DFT results

Formula, Symmetry, System, Theory, Remark, Result, experiment
hexagonal Ni3In2Bi, P-6m2, -, hybrid DFT (HSE06), -, theoretical energy gap 0.00 eV, -
tetragonal BeCN2, I-42d, -, hybrid DFT (HSE06), -, "theoretical direct gap Eg,dir 5.919 eV", -
triclinic C11H24Cl6Al2Te2, P-1, -, DFT (LDA), doubtful, me* 4.56 mₑ, -
2H-WS2, -, -, MACE-MPA-0+D3(BJ) (machine-learned potential), -, average volume per atom 17.9 A^3/atom, volume 17.68 Å³/atom (diffraction)
trigonal KAg3CdC6N6, P312, -, PBE0, -, "theoretical direct gap Eg,dir 4.296 eV", -
monoclinic BiBr3, P2_1/c, -, rev-vdW-DF2, -, a-axis length 6.841 Å; length of lattice vector b 12.39 Å; unit-cell edge length c 7.148 Å; density 5.239 g/cc; average nearest-neighbor distance 2.891 Å; conventional-cell β 110.2 °, -
monoclinic Sn5GePb4, Cm, -, DFT (r2SCAN), -, average DOS within approximately ±0.2 eV of the Fermi level 0.145 states/eV per atom, -
CeBiO2Te, P21/m, -, DFT (r2SCAN), -, average DOS within approximately ±0.2 eV of the Fermi level 1.431 states/eV per atom; spin polarisation in the vicinity of the Fermi level 86.49 %; maximum local spin moment 0.725 μ_B, -
orthorhombic CsLaCdSe3, Cmcm, -, DFT (PBEsol), -, average volume per atom 32.9 A^3/atom, -
hexagonal BaAu2, P6/mmm, -, SOGGA11, -, bulk modulus K 37 GPa, -
tetragonal MgSc2Fe, P4/mmm, -, DFT (LDA), -, average DOS within approximately ±0.2 eV of the Fermi level 0.504 states/eV per atom, -
chalcopyrite CuAlTe2, -, +3% biaxial strain in the (001) plane, GLLB-SC, -, hole effective mass (harmonic mean over directions) 0.311 mₑ, -
orthorhombic TaWCo6, Pmm2, +1% biaxial strain in the (001) plane, EAM (force field), -, ΔE vs. the undeformed cell 1.980 meV per atom; mean in-plane stress (negative in compression) 2.572 GPa, -
AuCu3-type YPd3, -, on the lattice of NpPd3, DFT (PBEsol), -, average nearest-neighbor distance 2.882 Å; average Y-site bond length (12 nearest neighbors) 2.882 Å, -
orthorhombic CaSn2Te3, Immm, -, DFT (PBEsol), -, heat of formation -0.72 eV/atom, -
cubic Ag3TeSe4, Pm-3m, C2/m order with 50% unlike pairs, mBEEF, doubtful: it includes the strain energy of another functional's geometry, relative energy vs. the C2/m ordering with 42% heteroatomic pairs -8.803 meV per atom, -
hexagonal Ag6ZnGa, P-6m2, -, SOGGA11, -, heat of formation -0.02 eV/atom, -
trigonal Sn2ZrSe5Te, P3m1, -, DFT (LDA), doubtful: it includes the strain energy of another functional's geometry, heat of formation -0.63 eV/atom, -
rhombohedral Rb3TaSeTe3, R3m, -, DD-PBE0, -, theoretical energy gap 2.69 eV, -
rhombohedral CuCN2, R-3m, -, WC, -, average DOS within approximately ±0.2 eV of the Fermi level 0.467 states/eV per atom; average Fermi velocity 4.082 10⁵ m/s, -
Sc4Mn4PbSi3, I4mm, spins alternating (101) planes, DFT (PBEsol), -, net spin moment 0.00 Bohr magnetons per atom, -
orthorhombic CaRhFeAsP, Imm2, -, mBEEF, -, heat of formation -0.77 eV/atom, -
tetragonal MnFe5Ga4, P4/mmm, -, PBEsol+DMFT, -, largest long-lived d-shell local moment in the paramagnetic state 2.158 μ_B; max. instantaneous d moment 2.727 μ_B, -
tetragonal Nb5Ir4Pd, P4/mmm, -1% uniaxial strain along [001], DFT (PBEsol), -, "average DOS within approximately ±0.2 eV of the Fermi level 0.803 states/eV per atom; ΔE vs. the undeformed cell 1.778 meV per atom; σ (uniaxial, tension positive) -3.322 GPa", -
trigonal In4Ga2Se5S, P3m1, at 6 GPa, vdW-DF, -, me* 0.10 mₑ, -
HfNbCS, P63mc, -, MACE-MPA-0 (machine-learned potential), -, energy relative to the ordered P-6m2 structure -9.875 meV per atom, -
rhombohedral Mg4ZnS5, R3m, +1.5% uniaxial strain along [11-20], hybrid DFT (HSE06), -, theoretical energy gap 3.83 eV, -
monoclinic W4CoAl3, Cm, -, DFT (PBEsol), -, average volume per atom 14.5 A^3/atom, -
tetragonal TaW4Cr4, I4/mmm, -, DFT (r2SCAN), -, a-axis length 9.151 Å; unit-cell edge length c 3.054 Å; density 14.60 g/cc; average nearest-neighbor distance 2.599 Å; minimum distance from Cr to its nearest neighbors 2.567 Å; first-shell Cr bond distance (max.) 3.116 Å, -
tetragonal Ba4CuAuSb2, P4/mmm, on the lattice of Ba4CuAuAs2, hybrid DFT (HSE06), -, "theoretical direct gap Eg,dir 0.923 eV; hole effective mass (harmonic mean over directions) 0.129 mₑ", -
monoclinic Zr4Pt2NiPd, Pm, -0.8% biaxial strain in the (001) plane, DFT (r2SCAN), -, first-shell Pt bond distance (max.) 2.911 Å; (001) out-of-plane strain 1.267 %, -
rock salt NbC, -, -, HISS, -, bulk modulus K 349 GPa, bulk modulus 311 GPa (NaCl type)